First-principles data

Q: What does HSE06 give for cubic MnNi<sub>7</sub> (space group No. 225)?
A: The volume is 11.3 A^3/atom.

Task: estimate the LDA result for monoclinic SnGe<sub>12</sub>Pb<sub>3</sub> (space group No. 6).
Answer: volume 25.2 A^3/atom

Q: What does r²SCAN give for ScGa3Al3Sb7 (space group R3m)?
A: The volume is 30.1 A^3/atom.

Task: estimate the r²SCAN+rVV10 result for monoclinic C<sub>21</sub>H<sub>12</sub>OSe<sub>2</sub> (space group No. 13) (remark: doubtful: the cells may differ in a second way, such as a distortion that only some of them made, so their differences needn't come from the stated change).
Answer: volume 10.5 A^3/atom

Task: estimate the r²SCAN result for tetragonal AuCd<sub>2</sub>GaS<sub>4</sub> (space group No. 121).
Answer: volume 23.2 A^3/atom

In experiments on unstrained Sr3Cr2O8 (R-3m), the volume is 13.89 Å³/atom (diffraction).
Task: estimate the PBEsol result for Sr3Cr2O8 (space group R-3m) (-0.75% uniaxial strain along [0001]).
Answer: volume 13.5 A^3/atom

Task: estimate the r²SCAN result for TiNi4Zn2Ge (space group P4/mmm).
Answer: volume 12.1 A^3/atom

Task: estimate the r²SCAN result for cubic CuRh<sub>2</sub>Te<sub>4</sub> (space group No. 227).
Answer: volume 23.9 A^3/atom